{"formula": "CdPtF6 (cadmium platinum fluoride)", "sg": "P-31c, no. 163", "xc": "DFT (PBEsol)", "volume per atom [Å³ per atom]": 13.9, "lab value": "CdPtF6 (R-3): volume = 13.82 Å³/atom (diffraction)"}
{"formula": "Co2LaSiN", "sg": "Cmcm, no. 63", "xc": "r2SCAN meta-GGA", "volume per atom [Å³ per atom]": 13.8}
{"formula": "La2PdCuO6 (lanthanum palladium copper oxide)", "sg": "R-3, no. 148", "case": "biaxially strained by +2% in the (0001) plane", "xc": "r2SCAN meta-GGA", "out-of-plane strain ε_⊥ for the (0001) orientation [%]": -1.960}
{"formula": "ScV2B6", "sg": "P6/mmm", "xc": "HSE06 hybrid DFT", "computed bandgap [eV]": 0.00}
{"formula": "SbNiF6", "sg": "R-3, no. 148", "xc": "r2SCAN meta-GGA", "computed bandgap [eV]": 0.00}
{"formula": "C8H6O2", "sg": "P21/c, no. 14", "xc": "rVV10", "remark": "doubtful: two programs disagree under rVV10", "effective mass of electrons [m0]": 2.87}
{"formula": "wurtzite MgTe", "sg": "P63mc", "case": "+5.4% shear strain between [1-100] and [11-20]", "xc": "TASK", "harmonic mean of the directional hole effective masses [m0]": 0.679}
{"formula": "SrBi2O6 (strontium bismuth oxide)", "sg": "P-31m, no. 162", "case": "at 7.5 GPa", "xc": "DFT (PBEsol)", "effective mass of electrons [m0]": 0.36}
{"formula": "HgZn2Te3 (mercury zinc telluride)", "sg": "Cm, no. 8", "case": "atomic ordering with Cm symmetry", "xc": "HSE06 hybrid DFT", "mass density [g/cc]": 6.374, "average distance from each atom to its closest neighbor [angstrom]": 2.686, "unit-cell parameter a [angstrom]": 7.692, "unit-cell parameter b [angstrom]": 13.33, "lattice constant c [angstrom]": 7.696, "β (conventional cell) [deg]": 109.5}
{"formula": "Mg-Zr-Ru-Rh compound MgZrRuRh", "sg": "F-43m, no. 216", "xc": "HSE06 hybrid DFT", "density of states within about 0.4 eV of the Fermi energy [states/eV per atom]": 0.426}
{"formula": "KCuH3", "sg": "I4/mmm", "xc": "vdW-DF2", "remark": "without LO-TO splitting", "highest phonon wavenumber at q = 0 (without LO–TO splitting) [1/cm]": 1647}
{"formula": "La2PbI2 (lanthanum lead iodide)", "sg": "R-3m, no. 166", "xc": "r2SCAN+rVV10", "volume per atom [Å³ per atom]": 40.6}
{"formula": "V3B4", "sg": "Immm", "xc": "SCAN+rVV10", "computed bandgap [eV]": 0.00}
{"formula": "PdSnSe4 (palladium tin selenide)", "sg": "P21/c, no. 14", "xc": "MACE-MPA-0 (machine-learned potential)", "remark": "doubtful: it includes the strain energy of another functional's geometry", "relative energy E_rel (reference: C2/m structure) [meV per atom]": 44.63}
{"formula": "Bi12HfO20 (bismuth hafnium oxide)", "sg": "I23, no. 197", "case": "biaxially strained by +3.6% in the (001) plane", "xc": "DFT (PBEsol)", "effective mass of electrons [m0]": 0.52}
{"formula": "C2H9N4O4As", "sg": "Cc, no. 9", "case": "at 0.5 GPa", "xc": "r2SCAN+D3(BJ)", "minimum optical phonon frequency ω_min at the Γ point (imaginary modes negative) [1/cm]": 36.77}